compound; space group; system; theory; remark; result; experimental value
Sc2GaN3; Pmmm; -; DFT (LDA); -; formation energy -1.61 eV/atom; -
Nb4N5; #87; +1.6% biaxial strain in the (001) plane, other dimensions held; PET-MAD-S 1.6 (machine-learned potential); -; "energy relative to the unstrained cell 10.23 meV/atom; mean in-plane stress, positive in tension 8.642 GPa"; -
Rb2SiH6; Fm-3m; -; DFT (LDA); without LO-TO splitting; highest zone-center phonon frequency 1744 cm-1; highest zone-centre phonon 1742 cm⁻¹ (powder, Raman)
LaRuZn; #187; -; DFT (LDA); -; volume 20.4 Å³/atom; -
PtRh; #166; -; PET-OMAD-S (machine-learned potential); -; "elastic constant C44 118.4 GPa; Poisson's ratio (Hill average) 0.304; longitudinal speed of sound in a polycrystal 5.057 km/s; transverse speed of sound in a polycrystal 2.684 km/s; elastic Debye temperature 368.8 K"; -
Cd3Be2SSe4; #160; -; SevenNet-l3i5 (machine-learned potential); -; volume 24.0 Å³/atom; -
InGaSTe2; #9; -1.5% biaxial strain in the (001) plane; r²SCAN+D3(BJ)-ATM; -; "energy relative to the unstrained cell 2.905 meV/atom; mean in-plane stress, positive in tension -1.053 GPa"; -
Ba2BiSbO6; #12; -; BLYP+D3; -; volume 17.0 Å³/atom; volume 15.54 Å³/atom (diffraction)
BeCd2Hg3Te6; #156; -; DFT (LDA); doubtful: it includes the strain energy of another functional's geometry; formation energy -0.16 eV/atom; -
SrHfAu2; #123; -; optB86b-vdW; -; volume 22.8 Å³/atom; -
Mg4Sb2O; #139; -; r²SCANh; -; volume 19.1 Å³/atom; -
Ca2AgAuCu2Si4; #21; -; DFT (LDA); doubtful: it includes the strain energy of another functional's geometry; energy of mixing from CaAgCuSi2 and CaAuCuSi2 in the I-4m2 structure -0.012 meV/atom; -
Zn3S2Te; #119; -; DFT (PBEsol); doubtful; hole mass (harmonic mean over directions) 0.269 m_e; -
NaNO2; Amm2; -; MACE-MPA-0 (machine-learned potential); doubtful: it relaxed to a cell whose proportions differ from the given one's by over 8%; volume 15.6 Å³/atom; NaNO2 (Imm2): volume 13.92 Å³/atom (diffraction)
PbSnS2; #166; +1.5% biaxial strain in the (0001) plane; DFT (r2SCAN); -; volume 26.0 Å³/atom; -
Ti3Zn2Ga; #123; +1.5% biaxial strain in the (001) plane, other dimensions held; DFT (r2SCAN); -; calculated band gap 0.00 eV; -